Calculated properties

VSi2C2Sn (P3m1, #156) by GGA-PBEsol -> volume 13.7 Å³/atom
TaNbO5 (Cm) by r²SCAN -> volume 13.9 Å³/atom
GaAlSb2 (P3m1) by r²SCAN -> volume 29.1 Å³/atom
Cd3HgTe4 (R3m) by Stillinger-Weber (force field) -> volume 33.9 Å³/atom
Ni2Co4Rh (R3m, #160) by PET-OMat-S (machine-learned potential) -> volume 11.4 Å³/atom
SrMgCuBi2 (P3m1) by GGA-PBE -> volume 30.0 Å³/atom
RhRu2YSi2 (Cmmm, #65) by PET-OMat-S (machine-learned potential) -> volume 16.2 Å³/atom
RuCoSi4 (R-3m) by SevenNet-l3i5 (machine-learned potential) -> volume 13.9 Å³/atom
MoN (P63mc, #186), relaxed at 10 GPa from wurtzite by PET-MAD-S 1.6 (machine-learned potential) -> volume 11.3 Å³/atom
Sr2TiNbO6 (P4/mmm), +1.6% uniaxial strain along [100] by MACE-MPA-0 (machine-learned potential) -> volume 13.1 Å³/atom
NaInS2 (Pna21) by SevenNet-l3i5 (machine-learned potential) -> volume 27.7 Å³/atom [experiment: NaInS2 (R-3m): volume 20.76 Å³/atom (diffraction)]
ordered Hf0.5Zr0.5Si0.5Ge0.5O4 (I-4m2, #119), -3% [110] uniaxial strain by GGA-PBE -> volume 11.4 Å³/atom